With DFT (r2SCAN), we obtain for a chlorine interstitial in Sr3W2O9 (C2/c, No. 15) (remark: for that concentration alone, with the framework broken) a binding energy of one added Cl atom of -2.25 eV. With DFT (r2SCAN), we obtain for La17CrSn6O36 (P1, No. 1) (remark: the magnetic order is undecided) a net magnetic moment of 0.05 μB/atom. With DFT (r2SCAN), we obtain for PrEu2 (I4/mmm, No. 139) a volume of 40.1 Å³/atom. Calculations on GaAl2P3 (Cc, No. 9) with hybrid DFT (HSE06) yield a calculated least direct gap of 2.63 eV. Calculations on vacancy-ordered double perovskite cesium hafnium iodide with r2SCAN+rVV10 yield a net magnetic moment of 0.00 μB/atom. Calculations on K3AsSe4 (Pnma, No. 62) with DFT (r2SCAN) yield a calculated band gap of 1.63 eV. With DFT (r2SCAN), we obtain for Y5UN6 (C2/m) a formation energy of -1.91 eV/atom. With DFT (r2SCAN), we obtain for the (102) surface plane of L10 PtZn (P4/mmm, No. 123) a work function of 4.58 eV. Calculations on the (112) surface of Mn2Fe4Ga2H (P4/mmm) with RPBE (remark: on (112), C next to Fe, O to Ga and Mn) yield an energy of CO2's fragments side by side in RPBE of -1.23 eV. With HSE06 fit to orders, we obtain for GdVO4 (I41/amd) (transition: Néel) a mean-field Néel temperature by the fit to orders in HSE06 of 3 K, a Curie-Weiss temperature by the fit to orders in HSE06 of -3 K, a magnon bandwidth by the fit to orders in HSE06 of 0.000 meV and a magnon speed by the fit to orders in HSE06 of 0.1 km/s. Calculations on a silicon dopant on a phosphorus site in alpha-BaSn(PO4)2 with the study of a defect (r2SCAN, against HSE06's band edges) yield a defect's formation energy in mid-gap, under the growth that favours it of 0.83 eV. Calculations on Sc5Ge2Sb2 (Cmce, No. 64) with r2SCAN+rVV10 yield a formation energy of -1.05 eV/atom. Calculations on the (131) surface of Rh3Cd2Sn (Cmmm) with DFT (r2SCAN) yield a work function of 4.53 eV. Calculations on the (101) surface plane of Ta4Pd3Te16 (C2/m, No. 12) with r2SCAN+rVV10 yield a work function of 4.83 eV. Calculations on RbSbTe2 (R-3m) with r2SCAN+rVV10 yield a binding energy of a hydrogen-like donor of 3.1 meV, an orbital radius of a hydrogen-like donor of 69.3 Å and a static permittivity that screens a point charge of 36.9. Calculations on the (11-22) surface plane of Zr5GaSn3 (P63/mcm, No. 193) with DFT-PBEsol yield a work function of 4.02 eV. Calculations on Y5Ir2 (C2/c, No. 15) with DFT (r2SCAN) yield a shear modulus of 24 GPa and a Young's modulus of 64 GPa. Calculations on B2 LaIn with RPA on RPBE's orbitals, for r2SCAN's lowest face yield a surface energy by the RPA of 1.03 J/m². Calculations on Ta3In (Pm-3n, No. 223) with DFT (r2SCAN) yield a formation energy of 0.08 eV/atom. With r2SCAN+rVV10, we obtain for B2 LaZn a shear modulus of 28 GPa and a Young's modulus of 71 GPa. With DFT (r2SCAN), we obtain for the (301) surface plane of Hf3Sn2 (P4/mbm, No. 127) a work function of 4.16 eV. With DFT (r2SCAN), we obtain for the (100) surface plane of BaAg2Hg2O4 (P4/nbm, No. 125) a surface energy of 0.47 J/m2. With hybrid DFT (HSE06), we obtain for orthorhombic magnesium silicon nitride (Pna21, No. 33) a calculated band gap of 5.60 eV. In the lab, it shows a band gap of 5.6 eV (wurtzite-type superstructure, orthorhombic, powder, X-ray absorption and emission spectroscopy). Calculations on Fe4Ni15Si (P4/mmm) with DFT (r2SCAN) (remark: the magnetic order is undecided) yield a largest atomic moment of 3.22 μB, a magnetisation of 1.20 T, a size of the spin polarisation at Fermi level of 54 % and a lead of parallel spins over the best other order of 3 meV per magnetic atom. With DFT (r2SCAN), we obtain for TaAuBe (Pnma, No. 62) a density of 15.24 g/cm³, an energy above competing phases of 46 meV/atom, a cohesive energy of 5.28 eV/atom and a states at Fermi level of 0.30 per eV per atom. Calculations on CuBe2GaS4 (I-42m, No. 121) with r2SCAN, without spin-orbit coupling, over all directions yield a mean electron effective mass of 0.63 m_e. With DFT (r2SCAN), we obtain for AgInW2O8 (P2/c) a formation energy of -1.98 eV/atom. With hybrid DFT (HSE06), we obtain for NaLa(CO3)2 (Pmc21, No. 26) a calculated band gap of 6.69 eV. With r2SCAN+U, we obtain for MgMnSi2O6 (C2/c, No. 15) a net magnetic moment of 0.00 μB/atom. Calculations on the (011) surface plane of TbAl4 (Imma, No. 74) with DFT (r2SCAN) yield a work function of 4.33 eV. Calculations on CdAlSbTe (Pmn21) with r2SCAN+rVV10, averaged at 300 K yield a mean hole mass of 0.39 mₑ. With DFT (r2SCAN), we obtain for ScRuB2 (Pnma) a volume of 11.2 Å³/atom.